First-principles data

RhCo<sub>3</sub> in R-3m
functional: DFT-PBEsol
calculated density: 10.16 g/cm3
nearest-neighbor distance averaged over all atoms: 2.464 Å
lattice constant a: 2.547 Å
average nearest-neighbor distance at the 12-coordinate Rh site: 2.566 Å

K2OsI5Br in I4mm
functional: DFT-PBE
calculated density: 4.568 g/cm3
nearest-neighbor distance averaged over all atoms: 2.939 Å
lattice constant a: 8.121 Å
c-axis length: 10.83 Å
I-site bond distance averaged over the first neighbor shell: 2.712 Å

ordered HfNiGe<sub>0.5</sub>Si<sub>0.5</sub> in Pmn2<sub>1</sub>
functional: DFT (LDA)
calculated density: 11.19 g/cm3
nearest-neighbor distance averaged over all atoms: 2.445 Å
lattice constant a: 3.761 Å
b-axis length: 6.363 Å
c-axis length: 7.131 Å
Hf-site bond distance averaged over the first neighbor shell: 2.877 Å

C15 ZrZn<sub>2</sub>
functional: DFT-PBE
calculated density: 7.291 g/cm3
nearest-neighbor distance averaged over all atoms: 2.765 Å
lattice constant a: 7.395 Å
average nearest-neighbor distance at the 16-coordinate Zr site: 3.100 Å
experimental value: density 7.16 g/cm³ (cubic), a = 7.397 Å (diffraction)

CuSnO<sub>2</sub> in P4mm
functional: PBE+D3(BJ)
calculated density: 5.909 g/cm3
nearest-neighbor distance averaged over all atoms: 2.035 Å
average nearest-neighbor distance at the 4-coordinate Cu site: 1.960 Å

Pb<sub>2</sub>BiNbO<sub>6</sub> in Amm2
functional: DFT (r2SCAN)
calculated density: 7.937 g/cm3
nearest-neighbor distance averaged over all atoms: 2.064 Å
lattice constant a: 8.037 Å
b-axis length: 6.402 Å
c-axis length: 6.607 Å
average nearest-neighbor distance at the 11-coordinate Pb site: 3.087 Å

In<sub>3</sub>BN<sub>4</sub> in Pm
functional: DFT (r2SCAN)
calculated density: 6.570 g/cm3
nearest-neighbor distance averaged over all atoms: 1.864 Å
lattice constant a: 5.331 Å
b-axis length: 3.378 Å
c-axis length: 5.774 Å
interaxial angle β in the conventional cell: 91.20 degrees

Al6TeO12 in R-3
functional: DFT-PBEsol
calculated density: 4.602 g/cm3
nearest-neighbor distance averaged over all atoms: 1.878 Å
lattice constant a: 8.643 Å
c-axis length: 8.057 Å